DFT results

Crystal  Symmetry  Case  Theory  Result  experiment
magnesium copper silicide Mg₂Cu₃Si  P6₃/mmc  -  r2SCAN meta-GGA  width of the energy window where the principal components of Re ε differ in sign 0.00 eV; CIELAB chroma C*_ab 5; CIE 1976 lightness (L*) 83; CIE a* -4; b* value -2; plasma energy (minimum over polarisation directions) 4.61 eV  -
sodium barium cobalt hydride NaBaCoH₆  F4̄3m  -  r²SCAN, for one domain at 0 K  magnitude of the longitudinal piezoelectric coefficient d_33 along c 0.0 pC/N  -
TeO₂  P3₁21  -  r2SCAN meta-GGA  ΔH_f -1.05 eV/atom  TeO2 (P43212): formation enthalpy -322.7 kJ/mol (298.15 K)
zinc chromium oxide ZnCrO₄  Cmcm  temperature: 300  r2SCAN meta-GGA  r2SCAN-BTE phonon thermal conductivity at 300 K, maximised over all directions 6.20 W m-1 K-1; minimum over directions of the r2SCAN lattice thermal conductivity (LTC) at 300 K 3.71 W m-1 K-1; r2SCAN anisotropy ratio (max/min) of the lattice thermal conductivity κ_L at 300 K 1.7; average lattice thermal conductivity κ_L at 300 K without isotope scattering (Boltzmann transport equation, r2SCAN) 4.70 W m-1 K-1; mode-averaged phonon linewidth normalized by frequency at 300 K with the r2SCAN meta-GGA 3.0 %; r2SCAN BTE coherent share of κ_lat at 300 K 8 %  -